{"compound": "MgSi", "space_group": "Cmcm", "method": "DFT-r2SCAN", "λ_e-ph": 0.630, "mean free path of electrons at 300 K [nm]": 7.259}
{"compound": "Ti2CN", "space_group": "Pmma", "method": "DFT-PBEsol", "λ_e-ph": 0.698, "mean free path of electrons at 300 K [nm]": 3.978}
{"compound": "Mo₂CoP", "space_group": "Amm2", "method": "DFT-r2SCAN", "remark": "doubtful", "λ_e-ph": 0.212, "mean free path of electrons at 300 K [nm]": 9.089}
{"compound": "PdNi₃Si₄", "space_group": "Amm2", "system": "+1% biaxial strain in the (100) plane", "method": "DFT-PBEsol", "λ_e-ph": 0.279, "mean free path of electrons at 300 K [nm]": 11.59}
{"compound": "ScW₂B₄", "space_group": "Immm", "method": "DFT-r2SCAN", "λ_e-ph": 0.369, "mean free path of electrons at 300 K [nm]": 11.55}
{"compound": "niobium(II) oxide", "space_group": "Pm3̄m", "system": "at 7.5 GPa", "method": "DFT-r2SCAN", "λ_e-ph": 0.497, "mean free path of electrons at 300 K [nm]": 8.931}
{"compound": "VWCN", "space_group": "P3m1", "system": "+1.6% uniaxial strain along [11-20]", "method": "DFT-PBEsol", "remark": "doubtful", "λ_e-ph": 0.119, "mean free path of electrons at 300 K [nm]": 15.65}
{"compound": "Y2InAl", "space_group": "Amm2", "system": "on the lattice of Y2InSn", "method": "DFT-r2SCAN", "λ_e-ph": 0.412, "mean free path of electrons at 300 K [nm]": 3.768}
{"compound": "ordered CaGe₀.₅Si₀.₅", "space_group": "Amm2", "method": "DFT-r2SCAN", "λ_e-ph": 0.253, "mean free path of electrons at 300 K [nm]": 9.128}
{"compound": "Cu₄Al", "space_group": "C2/m", "method": "DFT-r2SCAN", "λ_e-ph": 0.250, "mean free path of electrons at 300 K [nm]": 20.67}
{"compound": "MgLaCd₂", "space_group": "Fm3̄m", "method": "DFT-r2SCAN", "λ_e-ph": 0.324, "mean free path of electrons at 300 K [nm]": 9.888}
{"compound": "RuCoGaGe", "space_group": "F4̄3m", "method": "DFT-r2SCAN", "λ_e-ph": 0.175, "mean free path of electrons at 300 K [nm]": 11.51}
{"compound": "MoIr2", "space_group": "Cmcm", "method": "DFT-r2SCAN", "λ_e-ph": 0.381, "mean free path of electrons at 300 K [nm]": 8.225}
{"compound": "WIr₂", "space_group": "Cmcm", "method": "DFT-PBEsol", "λ_e-ph": 0.351, "mean free path of electrons at 300 K [nm]": 7.562}
{"compound": "GaAlNAs", "space_group": "R3m", "system": "+3.6% shear strain between [0001] and [11-20]", "method": "DFT-r2SCAN", "remark": "doubtful", "λ_e-ph": 0.242, "mean free path of electrons at 300 K [nm]": 12.20}
{"compound": "dinickel silicide", "space_group": "Pmmn", "system": "on the lattice of Ni2Ge", "method": "DFT-r2SCAN", "λ_e-ph": 0.242, "mean free path of electrons at 300 K [nm]": 9.496}
{"compound": "PdIrGe₂", "space_group": "Pmc2₁", "method": "DFT-r2SCAN", "λ_e-ph": 0.253, "mean free path of electrons at 300 K [nm]": 11.34}
{"compound": "TiGeSi", "space_group": "C2/c", "method": "DFT-r2SCAN", "λ_e-ph": 0.320, "mean free path of electrons at 300 K [nm]": 10.90}
{"compound": "CaLaCd₂", "space_group": "Fm3̄m", "method": "DFT-PBEsol", "λ_e-ph": 0.469, "mean free path of electrons at 300 K [nm]": 4.986}
{"compound": "TiIr", "space_group": "Pnma", "method": "DFT-r2SCAN", "λ_e-ph": 0.874, "mean free path of electrons at 300 K [nm]": 2.480}
{"compound": "MoCu", "space_group": "P21/m", "system": "on the lattice of MoAg", "method": "DFT-PBEsol", "λ_e-ph": 0.495, "mean free path of electrons at 300 K [nm]": 4.861}
{"compound": "LuCu₂", "space_group": "Fd3̄m", "method": "DFT-r2SCAN", "remark": "doubtful: the k-mesh, or the interpolation on it, may be too coarse", "λ_e-ph": 0.652, "mean free path of electrons at 300 K [nm]": 3.400}
{"compound": "orthorhombic ruthenium diboride", "method": "DFT-PBEsol", "λ_e-ph": 0.396, "mean free path of electrons at 300 K [nm]": 8.195, "expt.": "electron–phonon coupling constant 0.45 (polycrystal, by McMillan's formula, McMillan formula)"}
{"compound": "Ru₂PtAl₃", "space_group": "P4/mmm", "method": "DFT-r2SCAN", "remark": "doubtful", "λ_e-ph": 0.209}